When MgRh2Al in Fm-3m is calculated with r²SCAN, the volume is 13.8 Å³ per atom.
When Si4BC5 in I-4 is calculated with r²SCAN, the volume is 9.6 Å³ per atom.
We ran r2SCAN+D4 on ScOI in P21/c and found that its volume is 22.9 Å³ per atom.
We ran r²SCAN on KNO3 (potassium nitrate) in P6_3mc and found that its volume is 15.6 Å³ per atom. In experiments on KNO3 (R3m), the volume is 15.53 Å³/atom (298 K, diffraction).
We ran r²SCAN on CsPtAg in P-6m2 and found that its volume is 31.6 Å³ per atom.
We ran r²SCAN on InTe in Cmc21 and found that its volume is 37.9 Å³ per atom. In experiments on InTe (Fm-3m), the volume is 29.22 Å³/atom (diffraction).
We ran r²SCAN on La2CF in R-3m and found that its volume is 19.6 Å³ per atom.
We ran r²SCAN on LiBa5Au in P-6m2 and found that its volume is 51.6 Å³ per atom.
When Tl2LuSbS4 in R-3m is calculated with r²SCAN, the volume is 25.6 Å³ per atom.
We ran r2SCAN+rVV10 on Rb2HgF4 in I4/mmm and found that its volume is 20.2 Å³ per atom.
We ran r2SCAN+rVV10 on La6InAl in P4/mmm and found that its volume is 31.2 Å³ per atom.
When KAg3Se2 in C2/m is calculated with HSE, the volume is 24.9 Å³ per atom. In the lab, it shows a volume of 23.98 Å³/atom (diffraction).
When CrCl2 in P42/mnm is calculated with r2SCAN+rVV10, the volume is 22.7 Å³ per atom. When CrCl2 (Pnnm) is measured, the volume is 23.00 Å³/atom (diffraction).
We ran GGA-PBEsol on RhBe2 in Cmcm and found that its volume is 9.7 Å³ per atom.
We ran r²SCAN on HfTiInN in P-3m1 and found that its volume is 15.6 Å³ per atom.
When Ga3Si5P2 in R-3m is calculated with r²SCAN, the volume is 20.5 Å³ per atom.
We ran GGA-PBE on MgHg in Pm-3m and found that its volume is 21.5 Å³ per atom. In the lab, it shows a volume of 20.35 Å³/atom (diffraction).
We ran GGA-PBEsol on YFe2B2 in I4/mmm and found that its volume is 11.8 Å³ per atom.
When Y2ReOs3 in P6_3/mmc is calculated with r²SCAN, the volume is 18.0 Å³ per atom.
We ran r²SCAN on cubic Laves phase HoAl2 and found that its volume is 19.8 Å³ per atom.
We ran r²SCAN on CaZr2S4 in C2/m and found that its volume is 22.0 Å³ per atom.
We ran r2SCAN+rVV10 on B2SO6 in Fdd2 and found that its volume is 9.8 Å³ per atom.
When Cs3(NO3)I2 in P321 is calculated with r2SCAN+rVV10, the volume is 32.0 Å³ per atom.
We ran r²SCAN on K2Hg2SnSb in P-6m2 and found that its volume is 34.9 Å³ per atom.